Simulation summary

hexagonal Ge2Bi2Te5 in P-3m1, neutral Ge interstitial, 36-atom cell by LDA -> largest single-site spin moment (m_max) 0.000 μB
tetragonal LaCeSb2Te2 in P4mm by PBEsol (remark: doubtful) -> DOS near EF (about ±0.4 eV) 1.013 states/eV per atom, spin polarization near EF 50.73 %
trigonal SnGeSi in P3m1 by PET-OMAD-S (machine-learned potential) -> volume per atom 25.5 A^3/atom
orthorhombic thallium lead iodide in Cmcm, Se_I center (site 1 of 2), dopant: Se, 8.33% by PBEsol -> lattice constant a 4.493 Å, cell parameter along the c axis 11.44 Å, ⟨d⟩ from the doped site to its 4 NNs 2.931 Å, lattice volume change on a per-atom basis -3.354 %
monoclinic SnGeSiN4 in P21/m by PBE (remark: doubtful) -> orientationally averaged effective hole mass (harmonic average) 1.697 m_e
orthorhombic GaSbSeTe2 in Imm2 by PBEsol -> E_form -0.12 eV per atom
hexagonal ordered Ta0.5Nb0.5C in P-6m2 by PBEsol -> E_form -0.45 eV per atom
β-gallium selenide in P63/mmc, atomically thin sheet, 1-layer slab by HSE06@PBE -> computed smallest direct gap 2.943 eV [experiment: bulk GaSe (P63/mmc): smallest direct gap = 1.97 eV (powder, diffuse reflectance)]
rhombohedral InCuPI(11-20) in R3m, 18.6 Å thick layer by PBE -> E_vac − E_CBM 3.97 eV
monoclinic WNbS4 in Cm, atomically thin sheet, 1-layer slab by PBE -> work function Φ 5.94 eV
trigonal ordered GaTe0.5Se0.5 in P3m1, atomically thin sheet, 1-layer slab by PBE+D3 (remark: doubtful) -> E_vac − E_VBM 5.42 eV
tetragonal MnLi4Na2Cl8 in I4/mmm by r2SCAN+rVV10 -> largest single-site spin moment (m_max) 4.441 μB, E_mix (ref. Na6MnCl8 and Li6MnCl8, both Fm-3m) 24.48 meV per atom
beta-silicon nitride, C_N center (site 1 of 2), 1 of 24 replaced by PBE+D4 (remark: doubtful: it includes the strain energy of another functional's geometry) -> substitution energy E_sub 3.61 eV
hexagonal Ag3CuCo4 in P-6m2 by optB86b-vdW (remark: doubtful: it includes the strain energy of another functional's geometry) -> E_form 0.43 eV per atom
hexagonal tungsten disulfide in P63/mmc, atomically thin sheet, 1-layer slab by optB88-vdW -> computed E_gap 1.93 eV [experiment: WS2 (2H monolayer, P63/mmc): optical gap = 1.95 eV (monolayer, film, 280 K, photoluminescence)]
hexagonal W3NbSe8 in P-6m2, I_Se center (site 2 of 4), 1 of 24 replaced by rVV10 -> substitution energy E_sub 1.35 eV
trigonal ordered ZnS0.5Se0.5(11-20) in P3m1, 7.8 Å thick layer by LDA -> E_vac − E_VBM 6.31 eV
alpha-Ga2O3 in R-3c, (0001) surface, 6.7 Å film by HSE06@PBE -> E_vac − E_VBM 8.53 eV
orthorhombic PtTaSi2(100) in Pmn21, 5.2 Å thick layer by PET-OMat-S (machine-learned potential) -> surface energy γ 1.62 J/m2
tetragonal NbTiHf2O8 in I-4m2 by PBE -> largest single-site spin moment (m_max) 0.432 μB
orthorhombic ordered Sn0.5Si0.5O2(010) in Cmmm, 9.7 Å thick layer by r2SCAN -> surface energy γ 1.53 J/m2
rhombohedral LGSe(11-20) in R3m, 8.1 Å thick layer by PBE -> E_vac − E_CBM 4.40 eV
hexagonal GaInO3 in P63/mmc by HSE06@PBE -> computed smallest direct gap 3.683 eV [experiment: GaInO3 (β-Ga2O3 type, C2/m): band gap = 3.3 eV (approximate)]
cubic Pd7Li in Fm-3m, neutral V_Pd center (next to 12 Pd), 32-atom simulation cell, Pd-rich chemical potentials by PBEsol -> defect formation energy 1.76 eV